beta-GaS (space group #194), +4.5% (0001) biaxial strain, out-of-plane dimension fixed | LDA | energy relative to the unstrained cell: 37.07 meV/atom | mean in-plane stress, positive in tension: 5.770 GPa
rock-salt LaP (space group #225), [110], [001] shear strain component = +3.6% | PBEsol | energy relative to the unstrained cell: 3.484 meV/atom | shear stress: 1.167 GPa
WVS4 (space group P-6m2) | PBE+D3(BJ) | volume: 16.9 Å³ per atom
SnSi3O8 (space group #156) | MACE-MPA-0+D3(BJ) (machine-learned potential) | formation energy: -2.49 eV per atom
TaMoCo4Ni2 (space group Amm2), +1.6% biaxial strain in the (010) plane | PBE | density of states within about 0.2 eV of the Fermi level: 0.855 states/eV per atom | spin polarisation near the Fermi level: -34.86 % | largest spin moment on one atom: 0.252 μB
Pd8Ge3Si (space group #25) | r2SCAN | density of states within about 0.4 eV of the Fermi level: 0.428 states/eV per atom
Cu2GaAlO4 (space group P-3m1) | RPBE | volume: 11.3 Å³ per atom
InGaSeTe (space group #160) | PBE+D3(BJ) | calculated smallest direct gap: 0.360 eV
Ge, freestanding sheet | r2SCAN | density of states within about 0.2 eV of the Fermi level: 0.100 states/eV per atom
YTaO4 (space group P-4m2) | PET-OMat-S (machine-learned potential) | volume: 11.7 Å³ per atom [experiment: YTaO4 (P2/c): volume = 12.22 Å³/atom (diffraction)]
Mg3CoCr8O16 (space group #8) | r2SCAN | largest spin moment on one atom: 2.880 μB
Sn3Ge3N8 (space group #6), -0.75% biaxial strain parallel to (001) | PBEsol | mean electron effective mass: 0.17 electron masses
ε-FeSi (space group P213) | PBE | lattice constant a: 4.464 Å | density: 6.267 g/cm³ | mean distance to the nearest neighbour: 2.286 Å | shortest distance from Si to its first shell of neighbours: 2.286 Å | longest distance from Si to its first shell of neighbours: 2.768 Å [experiment: a = 4.483 Å, density = 6.09 g/cm³ (cubic, theoretical density)]
SnSi2Ge3 (space group #44), -1.2% biaxial strain parallel to (001) | PBE (remark: doubtful: the gap is so narrow that the bands may be inverted) | mean electron effective mass: 0.12 electron masses
CdP2SnS6 (space group #148), R-3-type order, 100% pairs of dissimilar atoms | rev-vdW-DF2 | mean electron effective mass: 0.48 electron masses
SrPbNb2O6 (space group #123) | r2SCAN | formation energy: -2.63 eV per atom